crystal; space group; case; lab value; method; result
Fe2GeSi; #123; Al substitutional on Si (AlSi), on 1 of 8 sublattice sites; -; hybrid DFT (HSE06); density of states within about 0.4 eV of the Fermi level 0.108 states/eV per atom
AuIr2Ta2; #127; neutral antisite Ir on the Ta sublattice (IrTa), supercell of 30 atoms; -; HISS; density of states within about 0.4 eV of the Fermi level 0.375 states/eV per atom
SnInZr; #63; neutral vacant Zr site (VZr), supercell of 36 atoms; -; HSE12s; density of states within about 0.4 eV of the Fermi level 0.401 states/eV per atom
V2WO6; #136; -; ordered moment = 0.9 μB (for V, neutron powder diffraction); DFT (PBEsol); "density of states within about 0.4 eV of the Fermi level 0.567 states/eV per atom; spin polarisation near the Fermi level 44.12 %; largest spin moment on one atom 1.254 μB"
Zn2Al3; P-3m1; -; -; DFT (r2SCAN); density of states within about 0.4 eV of the Fermi level 0.337 states/eV per atom
Ru2Ba3NaO9; #164; neutral C interstitial defect (C_i), supercell of 30 atoms; -; hybrid DFT (HSE06); density of states within about 0.4 eV of the Fermi level 0.234 states/eV per atom
Nb3In; Pm-3n; -; -; OFR2; density of states within about 0.4 eV of the Fermi level 1.298 states/eV per atom
La4PAsSb2; P2/m; -; -; hybrid DFT (HSE06); density of states within about 0.4 eV of the Fermi level 0.092 states/eV per atom
CuAuNi2; #99; Pt substitutional on Ni (PtNi) (12-fold site), on 1 of 16 sublattice sites; -; DFT (r2SCAN); "density of states within about 0.4 eV of the Fermi level 0.763 states/eV per atom; spin polarisation near the Fermi level -60.56 %; largest spin moment on one atom 0.797 μB"
Ti3C2O; C2/m; V substituting for Ti (site 1 of 2), 1 in 18; -; hybrid DFT (HSE06); density of states within about 0.4 eV of the Fermi level 0.253 states/eV per atom
La2Pt2Si3Ge; Amm2; -; -; DFT (PBEsol); "density of states within about 0.4 eV of the Fermi level 0.355 states/eV per atom; energy of mixing from LaPtSi2 and LaPtGe2 in the Cmcm structure -22.85 meV/atom"
Sn12AuPd6; #148; neutral vacant Sn site (VSn) (4-fold site), supercell of 38 atoms; -; DFT (LDA); density of states within about 0.4 eV of the Fermi level 0.458 states/eV per atom
WMo4N5; P-6m2; -; -; DFT (r2SCAN); density of states within about 0.4 eV of the Fermi level 0.559 states/eV per atom
SnPt6Co; #123; neutral vacant Sn site (VSn), supercell of 32 atoms; -; r2SCAN+rVV10; "density of states within about 0.4 eV of the Fermi level 0.763 states/eV per atom; net spin moment of the cell 0.000 μB; largest spin moment on one atom 2.428 μB"
NiRhMg4; #97; neutral antisite Ni on the Mg sublattice (NiMg), supercell of 24 atoms; -; DFT (LDA); density of states within about 0.4 eV of the Fermi level 0.565 states/eV per atom
Al4CuRu4Nb; #38; neutral antisite Ru on the Al sublattice (RuAl) (next to 6 Al, 2 Cu and 6 Ru), supercell of 40 atoms; -; HSEsol; density of states within about 0.4 eV of the Fermi level 0.227 states/eV per atom